monoclinic rubidium copper beryllium chloride Rb2CuBeCl6 (No. 7) / r²SCAN+rVV10 / net magnetization: 0.00 Bohr magnetons per atom
TiRhAs (Pnma) / r2SCAN / volume: 14.9 Å^3/atom [experimental value: volume 14.88 Å³/atom (diffraction)]
orthorhombic magnesium nickel germanide MgNiGe (No. 62) / r2SCAN / bulk modulus: 107 GPa
Fe3Ir3Ga2 (R-3m) / r2SCAN (remark: the magnetic order is undecided) / net magnetization: 1.20 Bohr magnetons per atom